| Crystal | Symmetry | System | measured | Theory | Remark | Result |
|---|---|---|---|---|---|---|
| Si5CGe4 | R3m | (11-20) surface, 7.5 Å film | - | DFT-PBEsol | - | surface energy γ 0.86 J/m2 |
| ordered Rb0.5K0.5WO3 | Fm-3m | - | - | DFT (r2SCAN) | - | ΔEf -2.27 eV atom⁻¹ |
| rock-salt CdS | Fm-3m | (001) face, film thickness 5.4 Å | bulk CdS (P63mc): band gap 2.4 eV (295 K) | PBE+SOC | - | computed minimum direct band gap 1.931 eV |
| TiO2 | Pnma | (001) face, film thickness 9.0 Å | TiO2 (P42/mnm): ionisation energy 7.57 eV (single crystal, (001) face, UPS work function plus XPS valence-band edge) | SCAN | - | ionization potential (IP) 6.92 eV |
| ordered Ga0.25Al0.75N | Pm | neutral antisite gallium on the aluminum sublattice (site 1 of 3), supercell of 32 atoms | Ga0.25Al0.75N (alloy, P63mc): band gap 5.2 eV (film, doped, 295 K, photoluminescence) | HSE06@PBE | - | computed largest Eg near the Fermi energy 4.798 eV; computed occupied-unoccupied gap 4.798 eV |
| Be2PI | R3m | freestanding sheet, 1 layer thick | - | r2SCAN+D3(BJ)-ATM | doubtful | ionization potential (IP) 5.34 eV |
| SnSSe | Imma | - | - | PET-MAD-S 1.6 (machine-learned potential) | - | ΔEf -0.46 eV atom⁻¹ |
| ordered Cd0.5Zn0.5Te | P-4m2 | neutral antisite tellurium on the cadmium sublattice, 32-atom host supercell, chemical potentials taken from the elemental phases | - | DFT (r2SCAN) | - | energy of formation 2.60 eV |